Simulation summary

formula  symmetry  case  functional  atomic volume [Å³ per atom]  observed
Li2CN2  I4/mmm  at 6 GPa  rSCAN  10.6  Li2CN2 (I4/mmm) at ambient pressure: volume 11.78 Å³/atom (diffraction)
α-tin  -  -  r2SCAN  35.4  volume 34.19 Å³/atom (diffraction)
ZrC2  P6/mmm  -  CHGNet 0.3.0 (machine-learned potential)  9.9  -
hcp Y  P63/mmc  -  AM05  31.6  volume 33.01 Å³/atom (diffraction)
CsCl-type ruthenium aluminide  -  -  PBE  13.5  volume 13.39 Å³/atom (diffraction)
Zn3HgS4  P-43m  -  PBE  21.7  -
hexagonal magnesium diboride  -  ε_[11-20] = -0.5%, uniaxial  PBE  9.6  unstrained MgB2 (P6/mmm): volume 9.68 Å³/atom (diffraction)
boron nitride (BN)  P-6m2  biaxially strained by -3% in the (0001) plane  LDA  8.1  unstrained BN (F-43m): volume 5.91 Å³/atom (diffraction)